crystal; space group; case; functional; calculated smallest direct gap [eV]; experiment
magnesium selenide; -; thin film exposing the (112̄0) face, around 8 angstroms thick, outermost selenium swapped out for sulfur; HSE06 hybrid DFT; 4.072; -
orthorhombic germanium monosulfide; -; ultrathin sheet, thickness of 4 layers; vdW-DF; 1.518; bulk GeS (Pnma): smallest direct gap = 1.6 eV (single crystal, room-temperature absorption)
karrooite (magnesium dititanate); Cmcm, no. 63; (0 0 1) slab, 15.2 Å thick; r2SCAN meta-GGA; 2.943; bulk MgTi2O5 (pseudobrookite, Cmcm): band gap = 3.4 eV
MgSn2O3; P21/m; -; PBE0@PBE; 2.535; -
3R-MoS2; R3m; -; DFT-LDA; 1.845; -
Sc2BiSbSe4Te2; Cm; -; HSE06 hybrid DFT; 0.894; -
lithium bismuthate; R3̄c, no. 167; -; DFT-LDA; 0.427; LiBiO3 (Pccn): optical gap = 1.8 eV (diffuse reflectance)
ZnMgO₂; P3m1, no. 156; -; PW91; 1.844; ZnMgO2 (alloy, P63mc): band gap = 4.5 eV (film)
Ga2SeS; R3m; sheet, 1 layer; PBEsol+D3(BJ); 2.131; -
tin disulfide; Fd3̄m, no. 227; (0 0 1) slab, 7.9 Å thick; HSE06@PBE; 1.825; bulk SnS2 (P-3m1): smallest direct gap = 2.88 eV (optical measurement)
GaBiCS; R3m, no. 160; ultrathin sheet, number of layers: 1; PBE+D4; 1.878; -
Ge₂BiSb₃Te₈; Pm, no. 6; ultrathin sheet, number of layers: 1; HSE06@PBE; 0.902; -
ZrO2; Pca21; -; DFT-LDA; 3.857; ZrO2 (monoclinic, P21/c): smallest direct gap = 5.3 eV (electron energy loss spectroscopy)
Ga3PAs2; Imm2; (010) surface, 5.9 Å film; HSE06@PBE; 1.471; -
α-germanium telluride; R3m, no. 160; -; HSE06@PBE; 0.743; -
SiO2; I-4; -; PBE0@PBE; 8.212; SiO2 (P42/mnm): optical gap = 8.75 eV (single crystal, 290 K, optical absorption threshold)